α-quartz GeO₂, under biaxial strain of -3% in the (0001) plane by HSE06 -> volume 13.4 A^3/atom; vs measured: unstrained GeO2 (P3121): volume = 13.54 Å³/atom (298 K, diffraction)